HSE predicts that Ru₃RhAl₄ (space group I4/mmm) has a near-Fermi-level density of states (DOS, window half-width ≈ 0.4 eV) of 0.414 states/eV per atom.

LAK predicts that BaSrZnSeO₆ (space group F4̄3m) (remark: doubtful: it includes the strain energy of another functional's geometry) has a formation energy of -2.01 eV per atom.

r²SCAN gives Au₄Si (space group C222₁) a formation energy of -0.02 eV per atom.

r²SCAN gives AgCuAuI₄ (space group C2) an average distance between Au and its 4 nearest neighbours of 2.764 Å.

MS1 predicts that a Ge-on-Sb substitution in Mg₂InSbN₄ (space group Pmn2₁) (1 in 4) (remark: doubtful: it includes the strain energy of another functional's geometry) has a substitution energy E_sub of 0.47 eV.

GGA-PBEsol gives Au4In4SnBi3 (space group Pm) a volume per atom of 25.3 A^3/atom.

DFT-LDA predicts that Ba₂CuAgF₁₂ (space group C2/m) has a near-Fermi-level density of states (DOS, window half-width ≈ 0.4 eV) of 0.517 states/eV per atom.

r²SCAN gives an Au-on-Hg substitution in YHg₃ (space group P6₃/mmc) (1 in 18) a substitution energy E_sub of -0.41 eV.

PET-OMat-S (machine-learned potential) predicts that MnNiCd6 (space group P4/mmm) has a volume per atom of 18.2 A^3/atom.

TASK gives a vanadium-on-Ti substitution (site 1 of 4) in Ti₄ZnAl₁₁ (space group P4mm) (12.5% V) a near-Fermi-level density of states (DOS, window half-width ≈ 0.4 eV) of 0.313 states/eV per atom.

HSE predicts that a neutral Ag monovacancy (next to 5 Ag, 1 Ru and 8 Sc) in Sc₄RuAg₃ (space group P4/mmm) (32-atom cell, from the pure elements) (remark: doubtful: it includes the strain energy of another functional's geometry) has an E_form of 1.51 eV.

r2SCAN+SOC predicts that an Al-on-Zn substitution in Ba₃Au₂Zn₂P₄ (space group P3̄m1) (1 in 8) has a near-Fermi-level density of states (DOS, window half-width ≈ 0.4 eV) of 0.215 states/eV per atom.

GGA-PBEsol predicts that Rh substituting for Al in delafossite AgAlO2 (space group R-3m) (1 in 13) has a calculated maximum bandgap in the neighbourhood of the Fermi energy of 1.164 eV and a calculated E_LUMO − E_HOMO of 1.164 eV. In the lab, undoped AgAlO2 (3-layer polytype, R-3m) shows a band gap of 3.2 eV (powder, diffuse reflectance).

rVV10 predicts that neutral antisite S on the Te sublattice (next to 1 S, 3 Sb and 2 Te) in InSb₃S₂Te₄ (space group P1) (30-atom cell, from the pure elements) has an E_form of -0.37 eV.

EAM (force field) gives the (100) surface of Ag7Cu (space group Cmmm) (7.8 Å film) a specific surface energy of 1.05 J/m^2.

r2SCAN+rVV10 gives a neutral Ni monovacancy in TaCo₂Ni (space group P4/mmm) (32-atom cell, from the pure elements) (remark: doubtful: it includes the strain energy of another functional's geometry) an E_form of 2.71 eV.

GGA-PBEsol predicts that Ga substituting for Co (site 1 of 2) in Co2AuSn (space group Pmmm) (under +1% of biaxial strain in the (100) plane ({110} on the underlying tetragonal axes), 1 in 16) has a near-Fermi-level density of states (DOS, window half-width ≈ 0.4 eV) of 1.007 states/eV per atom, a spin polarization P close to the Fermi level of -29.33 %, a net spin magnetic moment per cell of 5.983 μB and a maximum local spin moment of 0.762 μB.

HSE gives a neutral Sn monovacancy (site 4 of 7) in ordered Sn₀.₅Ge₀.₅ (space group R3m) (42-atom cell, Sn-rich) (remark: doubtful: it includes the strain energy of another functional's geometry) an E_form of 1.48 eV.

r2SCAN+rVV10 gives a (101)-oriented surface of TiNi₂Si₃ (space group I4/mmm) (7.3 Å film) (remark: doubtful: it includes the strain energy of another functional's geometry) a specific surface energy of 2.17 J/m^2.

DFT-LDA gives YZrCo₂ (space group P4/mmm) a near-Fermi-level density of states (DOS, window half-width ≈ 0.4 eV) of 0.927 states/eV per atom, a spin polarization P close to the Fermi level of -2.83 % and a maximum local spin moment of 0.259 μB.

r²SCAN gives a (100)-oriented surface of CaCoNiGe₂ (space group I4̄m2) (7.9 Å film) a magnetization M of 0.20 μ_B/atom.

DFT-LDA gives a (001)-oriented surface of Ba₂CoN₂ (space group I4/mmm) (19.0 Å film) a specific surface energy of 0.55 J/m^2.

MACE-MPA-0 (machine-learned potential) predicts that CsKPt₂O₄ (space group Amm2) (remark: doubtful: it relaxed to a cell whose proportions differ from the given one's by over 8%) has a formation energy of -1.06 eV per atom.

HSE predicts that a Zr-on-U substitution in UAgCu₄ (space group F4̄3m) (1 in 4) (remark: not the ground state; doubtful: the cells may be in different spin or electronic states, so their differences needn't come from the stated change) has a near-Fermi-level density of states (DOS, window half-width ≈ 0.4 eV) of 0.371 states/eV per atom and a spin polarization P close to the Fermi level of 3.12 %.